Q: What does HSE06@PBE give for TaNbO5 in P2/m, monoclinic ((001) plane strained biaxially by -1.2%)?
A: The calculated band gap is 4.7 eV.

Task: estimate the r2SCAN+rVV10 result for Sr2RuSnO6 in C2/m, monoclinic.
Answer: calculated band gap 0.0 eV

Task: estimate the GW (G0W0 from LDA) result for KHfPBr2 in P-6m2.
Answer: calculated band gap 1.8 eV

Q: What does DFT (r2SCAN) give for MgH4O2Cl2 in C2/m (+3.38% shear strain between [001] and [010])?
A: The calculated band gap is 6.0 eV.

Task: estimate the DFT (PBEsol) result for CsGaF4 in I-4m2.
Answer: calculated band gap 5.5 eV

Task: estimate the HSE03 result for La2ScAlO6 in P4/mmm, tetragonal.
Answer: calculated band gap 4.1 eV

Task: estimate the hybrid DFT (HSE06) result for CrPtS4 in P2/m, monoclinic ((100) plane strained biaxially by +1%).
Answer: calculated band gap 0.0 eV

Q: What does GW (G0W0 from PBE) give for zinc-blende AlP in F-43m, cubic?
A: The calculated band gap is 2.4 eV.
Measurements on it find a band gap of 2.49 eV (zincblende, 0 K, indirect).

Task: estimate the HSE03 result for rutile HfO2 (uniaxial strain ε = +3% along [110]).
Answer: calculated band gap 5.2 eV
In the lab, unstrained HfO2 (monoclinic, P21/c) shows a band gap of 5.7 eV.

Task: estimate the HSE06@PBE result for ordered InTe0.25Se0.5S0.25 in P3m1, trigonal (P3m1 chemical order, 0% hetero-pairs).
Answer: calculated band gap 0.7 eV

Task: estimate the GW (G0W0 from PBE) result for rock-salt KCl in Fm-3m, cubic.
Answer: calculated band gap 8.2 eV
Measurements on KCl (Fm-3m) find a band gap of 8.5 eV.

Task: estimate the HSE06@PBE result for a two-dimensional structure of ordered W0.5Mo0.5S2 (isotropic in-plane strain of +2%).
Answer: calculated band gap 1.8 eV

Task: estimate the DFT (PBEsol) result for cubic Laves phase Au2Pb ((110) plane strained biaxially by +1.2%).
Answer: calculated band gap 0.0 eV
Experimentally, unstrained Au2Pb (Fd-3m) has a band gap of 0 eV (a metal, no gap).

Q: What does DFT-LDA give for 4H-SiC in P63mc (+2.25% biaxial strain in the (0001) plane)?
A: The calculated band gap is 2.0 eV.
In the lab, unstrained SiC (4H, P63mc) shows a band gap of 3.26 eV (indirect).

Q: What does DFT (PBE) give for Na4Rh2HgSi in R3m, rhombohedral?
A: The calculated band gap is 0.0 eV.

Task: estimate the DFT (PBEsol) result for NbMo3N4 in P-3m1, trigonal (cell parameters taken from HfMo3N4).
Answer: calculated band gap 0.0 eV

Q: What does WC give for ordered Ge0.75Si0.25O2 in C2/m, monoclinic (uniaxial strain ε = +2% along [001])?
A: The calculated band gap is 2.3 eV.

Task: estimate the mBJ result for Ag3AsSe3 in R3c (+0.75% biaxial strain in the (0001) plane) (remark: doubtful: the k-points may have missed a band edge, or a crossing of bands).
Answer: calculated band gap 1.0 eV

Q: What does DFT-LDA give for ordered AgTa0.5Nb0.5O3 in R3, rhombohedral?
A: The calculated band gap is 1.9 eV.

Task: estimate the DFT (PBEsol) result for Mo2CoNiSi2 in R-3m (+2% biaxial strain in the (0001) plane, other dimensions held).
Answer: calculated band gap 0.0 eV

Task: estimate the GW (G0W0 from PBE) result for ZrSiO4 in Cmmm.
Answer: calculated band gap 3.2 eV
In experiments on ZrSiO4 (I41/amd), the band gap is 7.1 eV (estimate from synchrotron-excited luminescence spectra).

Q: What does SCAN give for CaIr2As2 in I4/mmm, tetragonal (cell parameters taken from CaCo2As2)?
A: The calculated band gap is 0.0 eV.

Q: What does PBEsol0 give for Cd4Hg2S3Se3 in P3m1, trigonal?
A: The calculated band gap is 1.5 eV.

Q: What does GW (G0W0 from PBEsol) give for wurtzite LiF in P63mc?
A: The calculated band gap is 12.0 eV.
Experiment gives LiF (Fm-3m) a band gap of 13.6 eV (direct).

Task: estimate the HSE06@PBE result for SnCSi2O8 in P3, trigonal.
Answer: calculated band gap 4.5 eV

Q: What does rSCAN give for Sr2AlNbO6 in P4/mmm, tetragonal (biaxially strained by -3% in the (100) plane, cell otherwise fixed)?
A: The calculated band gap is 0.6 eV.

Task: estimate the PBEsol+D3(BJ) result for SiO2 in C2/c (-1.5% uniaxial strain along [010]).
Answer: calculated band gap 6.3 eV
In the lab, unstrained SiO2 (quartz, P3121) shows a band gap of 9.0 eV (approximate).

Task: estimate the DFT (r2SCAN) result for Ag2CuAl2 in Immm, orthorhombic ((001) plane strained biaxially by -0.5%).
Answer: calculated band gap 0.0 eV

Task: estimate the DFT (r2SCAN) result for MgCu4Sn in F-43m, cubic (uniaxial strain ε = -2% along [110]).
Answer: calculated band gap 0.0 eV

Task: estimate the rSCAN result for TaTiN2 in Imm2, orthorhombic.
Answer: calculated band gap 0.0 eV

Task: estimate the hybrid DFT (HSE06) result for PbCdSe2 in P3m1.
Answer: calculated band gap 1.6 eV

Q: What does HSEsol give for 2H-CuInO2 in P63/mmc?
A: The calculated band gap is 1.7 eV.